According to DFT-r2SCAN, AgMgY (P-62m, #189) has an average DOS within approximately ±0.4 eV of the Fermi level of 0.818 states/eV per atom. At the DFT-PBE level, the (110) surface plane of PdSn4 (Ccce, #68) (8.4 Å slab) shows a work function of 4.2 eV. According to optB88-vdW, the (100) surface plane of ScSi2V (Pmn21, #31) (3.6 Å slab) has a calculated bandgap of 0.0 eV. At the DFT-r2SCAN level, Ga replacing Ir (GaIr) in CdIrO6Sr3 (R-3c, #167) (sublattice concentration 1/4) shows a cell spin magnetic moment of 3.999 Bohr magnetons and a maximum local spin moment of 0.581 Bohr magnetons. At the MACE-MPA-0 (machine-learned potential) level, the neutral Ti vacancy (VTi) (next to 3 C and 3 N) in C2Hf3N4Ti3 (Cm, #8) (36-atom supercell, referenced to the pure elements) shows a ΔEf of 4.6 eV. According to DFT-r2SCAN, the (110) surface plane of chalcopyrite P2SiZn (I-42d, #122) (3.8 Å slab) has a CBM depth below vacuum of 4.3 eV. According to GLLB-SC, MoS2Se2W (Cm, #8) has an electron effective mass m* of 0.59 m0. According to PW91, a (111) film of Fe (roughly 8 Å in thickness, outermost Fe sites occupied by Mn) has an average DOS within approximately ±0.2 eV of the Fermi level of 1.384 states/eV per atom, a spin polarization around the Fermi energy of -11.45 % and a maximum local spin moment of 3.755 Bohr magnetons. At the DFT-r2SCAN level, the (11-20) surface plane of MgS2 (R-3m, #166) (15.9 Å slab) shows a valence band maximum below the vacuum level of 5.3 eV. At the rVV10 level, O4Pt4SSe3 (P3m1, #156) shows a volume of 16 Å³ per atom. At the PW91 level, N substituting for O in CsO (Immm) (1 in 16) shows a cell spin magnetic moment of 1 Bohr magnetons and a maximum local spin moment of 0.594 Bohr magnetons. According to PET-OMat-S (machine-learned potential), Ba replacing Rb (BaRb) in Mo3RbTe3 (P63/m, #176) (sublattice concentration 1/4) has an energy of substitution of -0.9 eV. According to DFT-PBE, the (11-20) surface plane of WC-type NNb (7.4 Å slab) has a mean distance to the closest neighbouring atom of 2.144 Å, a z_max − z_min of the slab's atomic positions of 5.720 Å and a shortest nearest-neighbor distance of 2.052 Å. According to DFT (LDA), a sheet of AgNO2 (Imm2, #44) (3L) has a calculated Eg^dir of 0.954 eV. At the DFT-HSE06 level, the (100) surface plane of Al4GaSb5 (Imm2, #44) (4.4 Å slab) shows a valence band maximum below the vacuum level of 5.6 eV. According to DFT-r2SCAN, a neutral Fe antisite on the Sn site (FeSn) in Fe3Sn (Fm-3m, #225) (periodic cell with 32 atoms) has an average DOS within approximately ±0.4 eV of the Fermi level of 0.691 states/eV per atom, a spin polarization around the Fermi energy of -50.55 %, a cell spin magnetic moment of 62.84 Bohr magnetons and a maximum local spin moment of 2.843 Bohr magnetons. At the DFT-PBEsol level, AlAs3Ga2 (P3m1, #156) shows a lattice parameter along the a axis of 4.023 Å and a lattice constant c of 19.69 Å. At the DFT-PBEsol level, Zr replacing Hf (ZrHf) in CrFe2Hf (P4/mmm, #123) (25% Zr substitution) shows a lattice parameter along the a axis of 2.802 Å, a lattice constant c of 6.479 Å, a ⟨dNN⟩ (dopant site, 12-fold coordination) of 2.787 Å and a volume change per atom of 0.385 %. According to DFT-PBE, a sheet of SnPtS4 (P2/m) (1 layer) has a CBM depth below vacuum of 4.9 eV. As measured, NbSe2 (P63/mmc) has a work function of 5.9 eV. At the DFT-r2SCAN level, a sheet of NbSe2 (P63/mmc) (1 layer) shows a work function of 5.6 eV. According to SevenNet-0 (machine-learned potential), Hf2NbZn6Zr3 (Cmm2, #35) has a transverse sound velocity vt of the polycrystalline aggregate of 1.228 km s⁻¹ and a θD from the mean sound velocity of 156.9 K. At the DFT-PBE level, CHf3N2 (I4/mmm, #139) shows an E_f of -1.5 eV/atom. At the r²SCAN+D3(BJ) level, a sheet of Sb2SSeTe (R3m) (2 layers) shows a mean distance to the closest neighbouring atom of 2.821 Å, a vertical distance between the top and bottom atoms of 16.76 Å and an average interlayer spacing of 9.740 Å. According to PET-OMAD-S (machine-learned potential), S6SeSn4Te (R3m, #160) has an E_f of -0.4 eV/atom.